According to vdW-DF-cx, Pt2Ni3 intermetallic (space group C2/m) (remark: doubtful: it includes the strain energy of another functional's geometry) has an E_f of -0.05 eV/atom.
At the r2SCAN+D4+SOC level, a nanosheet of BiSbTe3 (space group R3m) (layer count 1) (remark: doubtful: it includes the strain energy of another functional's geometry) shows an E_f of -0.10 eV/atom.
At the rSCAN level, Sn3GeO8 (space group P2/m) (remark: doubtful: it includes the strain energy of another functional's geometry) shows an E_f of -1.91 eV/atom.
At the PBE level, B3 BeTe (remark: doubtful: it includes the strain energy of another functional's geometry) shows an E_f of -0.37 eV/atom.
According to MACE-MPA-0 (machine-learned potential), TaNb5N6 (tantalum niobium nitride) (space group P-6) has an E_f of -0.98 eV/atom.
At the PBE level, Ta5NbC2N (space group P1) shows an E_f of -0.72 eV/atom.
At the PET-OMat-S (machine-learned potential) level, RbAu4In2 intermetallic (space group I4/mcm) shows an E_f of -0.26 eV/atom.
According to PBEsol, Cd2HgZn2SeS4 (space group Cm) has an E_f of -0.58 eV/atom.
According to PBE, ReSTe (space group F-43m) (remark: doubtful: it includes the strain energy of another functional's geometry) has an E_f of -0.38 eV/atom.
At the WC level, MnNiAs2O6 (space group R3m) (remark: doubtful: it includes the strain energy of another functional's geometry) shows an E_f of -1.13 eV/atom.
According to LDA, lautite (CuAsS) (space group Pnma) (remark: doubtful: it includes the strain energy of another functional's geometry) has an E_f of -0.25 eV/atom. Measurements on it find a formation enthalpy of -64.11 kJ/mol (298 K, EMF with Cu+ solid electrolyte).
At the PBE level, orthorhombic CuSe2 (remark: doubtful: it includes the strain energy of another functional's geometry) shows an E_f of -0.07 eV/atom. In the lab, it shows a formation enthalpy of -43.1 kJ/mol (powder, 298.15 K, calorimetry).
According to PET-OMat-S (machine-learned potential), MgZnHf4N6I2 (space group I4/mmm) has an E_f of -1.16 eV/atom.
According to PBEsol, In5GaAl3Sb3As6 (space group P31m) has an E_f of -0.17 eV/atom.
At the PBE level, MgZnAl4O8 (magnesium zinc aluminum oxide) (space group F-43m) (remark: doubtful: it includes the strain energy of another functional's geometry) shows an E_f of -2.77 eV/atom.
At the r²SCAN level, Y2Sc5InN8 (yttrium scandium indium nitride) (space group Cmmm) shows an E_f of -1.82 eV/atom.